{"compound": "spinel ZnSc2O4", "system": "+1% equibiaxial strain in (001)", "method": "r²SCAN+D3(BJ)", "volume [Å³ per atom]": 11.9}
{"compound": "HfSiC2", "space_group": "#186", "system": "+1.6% equibiaxial strain in (0001)", "method": "PBEsol", "volume [Å³ per atom]": 13.2}
{"compound": "Ti2NbVN4", "space_group": "#12", "system": "+2.4% equibiaxial strain in (001)", "method": "PET-MAD-S 1.6 (machine-learned potential)", "volume [Å³ per atom]": 9.9}
{"compound": "LiBr", "space_group": "#139", "method": "LDA", "volume [Å³ per atom]": 22.0, "experimental value": "LiBr (Fm-3m): volume 20.81 Å³/atom (diffraction)"}
{"compound": "LuTaO4", "space_group": "#71", "method": "r2SCAN", "volume [Å³ per atom]": 12.9, "experimental value": "LuTaO4 (P2/c): volume 11.92 Å³/atom (diffraction)"}
{"compound": "ZrTi4N5", "space_group": "#87", "method": "GFN1-xTB (tight binding)", "volume [Å³ per atom]": 9.3}
{"compound": "CuAu-I ordered InGaAs2", "system": "+0.8% equibiaxial strain in (001)", "method": "CHGNet 0.3.0 (machine-learned potential)", "volume [Å³ per atom]": 26.7}
{"compound": "Pt3PdGeSi3", "space_group": "#6", "system": "-1.5% equibiaxial strain in (100)", "method": "PBEsol", "volume [Å³ per atom]": 14.9}
{"compound": "Nd3GdAl4O12", "space_group": "#6", "method": "PBE+U", "volume [Å³ per atom]": 10.8}
{"compound": "EuCo2Si2", "space_group": "#139", "system": "-3% equibiaxial strain in (001)", "method": "MACE-MPA-0 (machine-learned potential)", "volume [Å³ per atom]": 15.3}
{"compound": "La2Sb", "space_group": "#139", "method": "PBE", "volume [Å³ per atom]": 32.9, "experimental value": "volume 32.32 Å³/atom (diffraction)"}
{"compound": "NiCu2Al", "space_group": "#166", "method": "LAK", "volume [Å³ per atom]": 12.6}